Q: What does r2SCAN meta-GGA give for triclinic barium hafnium bismuth oxide Ba₂HfBiO₆ (No. 2) (-2.4% equibiaxial strain in (010))?
A: The length of lattice vector a is 5.874 Å, the lattice constant b is 6.076 Å, the unit cell dimension c is 5.895 Å, the theoretical density is 8.314 g cm⁻³, the mean distance to the closest neighbouring atom is 2.206 Å and the min. O–1NN distance is 2.053 Å.

Q: What does r2SCAN meta-GGA give for rhombohedral Y₄Zn₃Ga intermetallic (No. 166) (at p = 2 GPa)?
A: The length of lattice vector a is 4.992 Å, the unit cell dimension c is 24.51 Å, the theoretical density is 5.852 g cm⁻³, the mean distance to the closest neighbouring atom is 3.034 Å, the min. Y–1NN distance is 3.009 Å and the maximum distance from Y to its first-shell neighbors is 3.120 Å.

Q: What does r²SCAN+D3(BJ) give for triclinic C₄H₉NO₂Se (No. 2) (-1% strain applied along the [010] axis)?
A: The length of lattice vector a is 5.191 Å, the lattice constant b is 5.409 Å, the unit cell dimension c is 11.50 Å, the theoretical density is 2.018 g cm⁻³, the mean distance to the closest neighbouring atom is 1.152 Å and the min. Se–1NN distance is 1.468 Å.

Task: estimate the r2SCAN meta-GGA result for hexagonal niobium tungsten chromium nitride NbW₄CrN₆ (No. 187) (treated as non-magnetic).
Answer: length of lattice vector a 2.858 Å, unit cell dimension c 16.93 Å, theoretical density 13.37 g cm⁻³ and mean distance to the closest neighbouring atom 2.156 Å

Task: estimate the DFT (PBEsol) result for trigonal Ru₄IrCo intermetallic (No. 156) (-0.8% strain applied along the [112̄0] axis).
Answer: length of lattice vector a 2.678 Å, unit cell dimension c 12.58 Å, theoretical density 14.00 g cm⁻³, mean distance to the closest neighbouring atom 2.576 Å, min. Co–1NN distance 2.521 Å and maximum distance from Co to its first-shell neighbors 2.678 Å

Q: What does r2SCAN meta-GGA give for orthorhombic Nb₃Ru₅Ni₄ intermetallic (No. 47) (-3% equibiaxial strain in (100))?
A: The length of lattice vector a is 3.919 Å, the lattice constant b is 3.716 Å, the unit cell dimension c is 10.74 Å, the theoretical density is 10.81 g cm⁻³, the mean distance to the closest neighbouring atom is 2.572 Å and the min. Nb–1NN distance is 2.556 Å.

Q: What does HSE06 hybrid DFT give for SrB2S4 (R-3) (+2% biaxial strain in the (0001) plane)?
A: The length of lattice vector a is 8.838 Å, the unit cell dimension c is 21.88 Å, the theoretical density is 2.398 g cm⁻³, the mean distance to the closest neighbouring atom is 1.990 Å, the min. B–1NN distance is 1.793 Å and the maximum distance from B to its first-shell neighbors is 1.813 Å.
Experimentally, unstrained SrB2S4 (R-3) has a = 8.605, c = 21.542 Å (diffraction).

Q: What does r2SCAN meta-GGA give for rhombohedral titanium vanadium molybdenum oxide TiVMo₂O₆ (No. 146) (-2% strain applied along the [0001] axis)?
A: The length of lattice vector a is 4.949 Å, the unit cell dimension c is 14.85 Å, the theoretical density is 6.118 g cm⁻³, the mean distance to the closest neighbouring atom is 1.996 Å, the min. Ti–1NN distance is 1.962 Å and the maximum distance from Ti to its first-shell neighbors is 2.111 Å.

Q: What does r2SCAN meta-GGA give for TiNiGe (P-62m) (at 5 GPa)?
A: The length of lattice vector a is 6.151 Å, the unit cell dimension c is 3.666 Å, the theoretical density is 7.432 g cm⁻³, the mean distance to the closest neighbouring atom is 2.438 Å, the min. Ni–1NN distance is 2.355 Å and the maximum distance from Ni to its first-shell neighbors is 2.915 Å.
Experiment gives TiNiGe (NiTiSi type, Pnma) at ambient pressure a density of 7.11 g/cm³ (293 K, X-ray density, X-ray diffraction).

Q: What does r2SCAN meta-GGA give for lacunar spinel GaNb₄S₈ (at p = 2 GPa)?
A: The length of lattice vector a is 9.953 Å, the theoretical density is 4.701 g cm⁻³, the mean distance to the closest neighbouring atom is 2.356 Å, the min. Ga–1NN distance is 2.283 Å, the maximum distance from Ga to its first-shell neighbors is 2.283 Å and the volume change is -2.151 %.
Experimentally, GaNb4S8 (F-43m) at ambient pressure has a = 10.02 Å (X-ray diffraction).

Q: What does HSE06 hybrid DFT give for orthorhombic Li₅NBr₂ (No. 71)?
A: The length of lattice vector a is 3.883 Å, the lattice constant b is 6.018 Å, the unit cell dimension c is 11.73 Å, the theoretical density is 2.527 g cm⁻³, the mean distance to the closest neighbouring atom is 2.101 Å and the min. Li–1NN distance is 1.907 Å.
Measurements on it find a = 6.024, b = 11.796, c = 3.907 Å (powder X-ray diffraction, on the paper's own axes).

Q: What does r2SCAN meta-GGA give for monoclinic In₄BAs₃Sb₂ (No. 8)?
A: The length of lattice vector a is 14.13 Å, the lattice constant b is 4.231 Å, the unit cell dimension c is 10.43 Å, the theoretical density is 5.690 g cm⁻³, the mean distance to the closest neighbouring atom is 2.472 Å and the angle between the a and c axes of the conventional cell is 118.6 degrees.

Task: estimate the r2SCAN meta-GGA result for orthorhombic Hg₃MgSTe₃ (No. 38).
Answer: length of lattice vector a 4.535 Å, lattice constant b 9.046 Å, unit cell dimension c 12.72 Å, theoretical density 6.622 g cm⁻³ and mean distance to the closest neighbouring atom 2.686 Å

Q: What does r2SCAN meta-GGA give for tetragonal MnSr₂Ge₂OS₆ (No. 113) (FM state)?
A: The length of lattice vector a is 9.541 Å, the unit cell dimension c is 6.219 Å, the theoretical density is 3.425 g cm⁻³ and the mean distance to the closest neighbouring atom is 2.230 Å.
In the lab, MnSr2Ge2OS6 (tetragonal, P-421m) shows a = 9.521 Å and a density of 3.45 g/cm³ (calculated from lattice parameters, X-ray).

Q: What does r2SCAN meta-GGA give for orthorhombic ZnCu₂GeTe₄ (No. 39)?
A: The length of lattice vector a is 8.520 Å, the lattice constant b is 8.617 Å, the unit cell dimension c is 11.96 Å, the theoretical density is 5.869 g cm⁻³ and the mean distance to the closest neighbouring atom is 2.566 Å.
Experiment gives ZnCu2GeTe4 (stannite, I-42m) a density of 6.067 g/cm³ (300 K, X-ray).

Task: estimate the HSE06 hybrid DFT result for orthorhombic Cs₂SeS₂ (No. 36).
Answer: length of lattice vector a 7.885 Å, lattice constant b 11.15 Å, unit cell dimension c 8.342 Å, theoretical density 3.702 g cm⁻³, mean distance to the closest neighbouring atom 2.747 Å and min. S–1NN distance 2.214 Å